r²SCAN+rVV10 run on Li2TlBi in P63/mmc finished: bulk modulus B = 33 GPa
r²SCAN+U run on Ni2SiO4 (dinickel orthosilicate) in P63mc, #186 finished: bulk modulus B = 191 GPa; vs experiment: Ni2SiO4 (spinel, Fd-3m): bulk modulus 214 GPa (powder, static compression XRD)
r²SCAN run on V3Na2O7 in C2/m, #12 finished: bulk modulus B = 138 GPa
r²SCAN run on Fe10LuSi2 in Immm, #71 finished: bulk modulus B = 143 GPa
r²SCAN run on CoSnO3 (cobalt metastannate) in R3c, #161 finished: bulk modulus B = 194 GPa
r²SCAN run on Sr3V2O8 (strontium orthovanadate) in R-3m, #166 finished: bulk modulus B = 91 GPa
r²SCAN run on MnB4 (manganese tetraboride) in Pnnm, #58 finished: bulk modulus B = 280 GPa; vs experiment: MnB4 (monoclinic, Peierls-distorted, P21/c): bulk modulus 254 GPa (synchrotron powder X-ray diffraction in diamond anvil cell)
r²SCAN run on Co8Mn3Ti5Li8Ge8 in I-43m, #217 finished: bulk modulus B = 135 GPa
r²SCAN run on Co5Ti7B6 in P6/mmm, #191 finished: bulk modulus B = 192 GPa
r²SCAN run on PtBe in P213 finished: bulk modulus B = 207 GPa
r²SCAN+rVV10 run on ordered ZnSe0.5S0.5 in P-42c, #112 finished: bulk modulus B = 74 GPa
PBEsol run on ZnCo2Fe in Fm-3m, #225 finished: bulk modulus B = 207 GPa
r²SCAN run on ZrO2 (zirconium(IV) oxide) in C2/c, #15 finished: bulk modulus B = 109 GPa; vs experiment: ZrO2 (P21/c): bulk modulus 187 GPa (single crystal, average of single-crystal elastic constants from Brillouin scattering)
r²SCAN run on double perovskite RuLa2NaO6 finished: bulk modulus B = 115 GPa
r²SCAN run on MgTeO3 (magnesium tellurite) in R-3, #148 finished: bulk modulus B = 28 GPa
r²SCAN+U+rVV10 run on Re2Cu3O10 in P-1, #2 finished: bulk modulus B = 29 GPa
r²SCAN run on Os16Ta27C26 in P-3, #147, no spin finished: bulk modulus B = 346 GPa
r²SCAN run on TcLiN2 in R3m, #160 finished: bulk modulus B = 190 GPa
r²SCAN+U run on Tc8Mn3Cu3Ca2O24 in Pm-3, #200 finished: bulk modulus B = 217 GPa
r²SCAN run on MgNbO3 in R3c finished: bulk modulus B = 185 GPa
r²SCAN+rVV10 run on FeNaSe2 in C2/c, #15 finished: bulk modulus B = 33 GPa
r²SCAN+rVV10 run on LaTaON2 (lanthanum tantalum oxynitride) in Ima2, #46 finished: bulk modulus B = 202 GPa
r²SCAN run on FeAsTe in Pbca, #61 finished: bulk modulus B = 116 GPa
PBEsol run on antiperovskite GaMn3C finished: bulk modulus B = 240 GPa
r²SCAN+U run on BiFeO3 (bismuth iron oxide) in Pc, #7 finished: bulk modulus B = 83 GPa; vs experiment: BiFeO3 (R3c): bulk modulus 100 GPa (powder, synchrotron XRD in a diamond anvil cell at room temperature)
r²SCAN+rVV10 run on Y2SbS3 in P-3m1 finished: bulk modulus B = 30 GPa
r²SCAN run on BeFe14Th3 in P-62m, #189 finished: bulk modulus B = 127 GPa
r²SCAN run on CuMgAs in P4/nmm, #129 finished: bulk modulus B = 87 GPa
r²SCAN run on FePd2Be3 in P4/mmm finished: bulk modulus B = 166 GPa
r²SCAN+rVV10 run on ordered CdTe0.25Se0.75 in R3m, #160 finished: bulk modulus B = 50 GPa
r²SCAN run on Sn3Rh3Fe2Hf3 in Imm2, #44 finished: bulk modulus B = 155 GPa
r²SCAN+rVV10 run on Si3PCl in C2/m, #12 finished: bulk modulus B = 35 GPa